Simulation summary

We ran DFT-PBEsol on Sc2Al (space group P63/mmc) (+1% biaxial strain in the (10-10) plane) and found that its mean atomic volume is 21 Å³ per atom.

When Ta₄N₅ (space group I4/m, #87) (-2% biaxial strain in the (100) plane) is calculated with PET-OMAD-S (machine-learned potential), the mean atomic volume is 11 Å³ per atom.

We ran DFT-PBEsol on Mo₂WGe₂ (space group P4/mbm, #127) (on the lattice of Ti2WGe2) and found that its density of states N(E) averaged over approximately EF ± 0.2 eV is 0.767 states/eV per atom.

We ran vdW-DF-cx on PbSnS3 (space group Pm-3m) (at 12 GPa) and found that its mean atomic volume is 22 Å³ per atom.

We ran sX-LDA on barium silicofluoride (space group R-3, #148) and found that its onset energy of strong light absorption (abs. coeff. 10/μm) is 10.90 eV, its optical reflectance for 589 nm light is 3.072 %, its 589 nm refractive index is 1.425, its extinction coefficient at 589 nm is 0.000, its 193 nm refractive index is 1.480 and its extinction coefficient at 193 nm is 0.000.

We ran DFT-r2SCAN on Cu₂ZnGeTe₄ (space group C2, #5) and found that its energy relative to the ordered I-42m structure is -2.963 meV atom⁻¹.

When Ta₆CrOsRu₄ (space group Immm, #71) is calculated with PET-OMat-S (machine-learned potential), the mean atomic volume is 16 Å³ per atom.

We ran MACE-MPA-0 (machine-learned potential) on Nb7C2N5 (space group Immm) (Immm order with 48% unlike pairs) and found that its mean atomic volume is 11 Å³ per atom.

We ran HSE06+D3 on ordered In₀.₈₇₅Ga₀.₁₂₅Se₀.₅S₀.₅ (space group P3m1, #156) (at 2 GPa) and found that its volumetric change is -6.909 %.

When Ga₇N₂P₅ (space group I-4m2, #119) (+2.25% uniaxial strain along [001]) is calculated with DFT-r2SCAN, the me* is 0.11 m0.

When Y₆PbGe₃Si₄ (space group P1, #1) (-4.5% biaxial strain in the (001) plane) is calculated with DFT-r2SCAN, the longest Si bond length in the first coordination shell is 2.400 Å and the εzz (z normal to the (001) plane) is 3.652 %.

When Ta₂TiNb₁₂ (space group I4/m, #87) (-2.25% uniaxial strain along [001]) is calculated with DFT (LDA), the density of states N(E) averaged over approximately EF ± 0.4 eV is 1.441 states/eV per atom.

When MgZr₄N₅ (space group Immm, #71) is calculated with r²SCAN+SOC, the mean atomic volume is 12 Å³ per atom.

When Ga₅AlN₃As₃ (space group Cm, #8) is calculated with PET-MAD-S 1.6 (machine-learned potential), the formation energy is -0.4 eV/atom.

We ran DFT-PBEsol on SrZnSi (space group Pnma, #62) and found that its mean atomic volume is 21 Å³ per atom.

We ran PET-OMat-S+D3(BJ) (machine-learned potential) on C₂H₈N₄O₃ (space group P2₁/c, #14) (at 1 GPa) and found that its mean atomic volume is 8 Å³ per atom. Experimentally, C2H8N4O3 (P21/c) at ambient pressure has a volume of 8.65 Å³/atom (293 K, diffraction).